Simulation summary

Q: What does DFT-HSE06 give for Ca6Ti6GeF40 in C2/m, no. 12?
A: The mean atomic volume is 18.4 Å³/atom.

Task: estimate the r2SCAN+U result for LiNiF4 in Cmc21, no. 36.
Answer: mean atomic volume 11.2 Å³/atom

Task: estimate the DFT-PBE result for AgIn5Se8 in P-42m, no. 111.
Answer: mean atomic volume 30.1 Å³/atom
In experiments on AgIn5Se8 (P-42m), the volume is 27.86 Å³/atom (diffraction).

Task: estimate the r2SCAN+rVV10 result for BeCO3 in R3c, no. 161.
Answer: mean atomic volume 9.7 Å³/atom

Q: What does DFT-r2SCAN give for ThNiSn in Pnma, no. 62?
A: The mean atomic volume is 21.9 Å³/atom.
In the lab, ThNiSn (F-43m) shows a volume of 23.35 Å³/atom (diffraction).

Task: estimate the r2SCAN+rVV10 result for Tl2NiMn2O6 in R-3, no. 148.
Answer: mean atomic volume 14.6 Å³/atom

Task: estimate the DFT-r2SCAN result for Ti3Fe2NiGe3 in Amm2, no. 38.
Answer: mean atomic volume 14.0 Å³/atom

Q: What does DFT-r2SCAN give for Hf2Co9Si8 in P6/mmm, no. 191?
A: The mean atomic volume is 11.9 Å³/atom.

Q: What does r2SCAN+rVV10 give for NiC4N3 in Fmmm, no. 69?
A: The mean atomic volume is 13.0 Å³/atom.

Task: estimate the DFT-PBEsol result for NbMo2O6 in P42/mnm, no. 136.
Answer: mean atomic volume 11.2 Å³/atom

Task: estimate the r2SCAN+rVV10 result for K4GaF5 in P1.
Answer: mean atomic volume 18.1 Å³/atom

Task: estimate the r2SCAN+U result for CoTiF8 in C2/m, no. 12.
Answer: mean atomic volume 12.2 Å³/atom

Q: What does r2SCAN+rVV10 give for RbCu2F6 in I41/amd, no. 141?
A: The mean atomic volume is 14.2 Å³/atom.

Task: estimate the r2SCAN+rVV10 result for delafossite-type CuNbN2.
Answer: mean atomic volume 12.3 Å³/atom

Task: estimate the r2SCAN+rVV10 result for Pb3O4 in Pbam.
Answer: mean atomic volume 16.5 Å³/atom
Experimentally, Pb3O4 (P42/mbc) has a volume of 18.20 Å³/atom (293 K, diffraction).

Q: What does DFT-r2SCAN give for β-Mg3As2 in P-3m1?
A: The mean atomic volume is 21.2 Å³/atom.
In the lab, Mg3As2 (Pn-3m) shows a volume of 22.70 Å³/atom (diffraction).